Calculated properties

Task: estimate the rVV10 result for trigonal GeV2S4Se2 [No. 164].
Answer: magnetization M 0.21 μ_B/atom

Q: What does HSE03 give for rhombohedral ScYN2 [No. 160]?
A: The theoretical direct band gap is 1.438 eV.

Experimentally, AlGa2N3 (alloy, P63mc) has a band gap of 4.09 eV (film, photoluminescence peak).
Q: What does DFT-HSE06 give for trigonal AlGa2N3 [No. 156] ([0001] axis strained by +3%, remaining dimensions unchanged)?
A: The theoretical direct band gap is 3.302 eV.

Q: What does DFT-r2SCAN give for cubic Ru3V [No. 221]?
A: The heat of formation is -0.09 eV/atom.

Task: estimate the BEEF-vdW result for monoclinic Au2CdF8 [No. 12].
Answer: heat of formation -1.46 eV/atom

Measurements on TeO2 (alpha-TeO2 (paratellurite), P41212) find a smallest direct gap of 3.79 eV (powder, diffuse reflectance spectroscopy).
Q: What does DD-r2SCANH give for TeO2 [C2]?
A: The theoretical direct band gap is 4.450 eV.

Task: estimate the PET-OMat-S (machine-learned potential) result for rhombohedral TlAgNa2Cl6 [No. 146].
Answer: shear modulus (VRH average) 7.36 GPa, Young's modulus (Voigt–Reuss–Hill average) 20.17 GPa, C11 36.81 GPa, C12 21.89 GPa, C13 20.14 GPa and C33 36.24 GPa

Task: estimate the RPA@r2SCAN result for Ag2RhO2F [P-3m1].
Answer: heat of formation -0.70 eV/atom

Q: What does optB88-vdW give for tetragonal NiTaHf2 [No. 123]?
A: The theoretical band-gap energy is 0.00 eV.

Q: What does r2SCAN+rVV10 give for CoMo3 [Immm]?
A: The near-Fermi-level density of states (DOS, window half-width ≈ 0.2 eV) is 0.745 states/eV per atom, the mean magnitude of the group velocity on the Fermi surface is 4.578 10⁵ m/s, the spin polarization near EF is 6.83 % and the largest on-site spin moment is 1.840 Bohr magnetons.

Q: What does DFT-PBEsol give for Rh10ZnCd [I4/mmm]?
A: The vL (polycrystal) is 5.813 km s⁻¹, the polycrystalline shear wave velocity is 3.183 km s⁻¹ and the ΘD (elastic) is 439.6 K.

Task: estimate the PBEsol on HSE06 bands + SOC result for ZrRu2Si [Fm-3m] (-1% uniaxial strain along [001]).
Answer: orientation-averaged electron mobility at 300 K 73.81 cm² V⁻¹ s⁻¹, electron mobility parallel to the applied stress at 300 K 12.14 cm² V⁻¹ s⁻¹, average electron mobility perpendicular to the stress at 300 K 104.6 cm² V⁻¹ s⁻¹, direction-averaged hole drift mobility at 300 K 1348 cm² V⁻¹ s⁻¹, μp (∥ stress, 300 K) 2175 cm² V⁻¹ s⁻¹ and average μh normal to the stress axis at 300 K 935.2 cm² V⁻¹ s⁻¹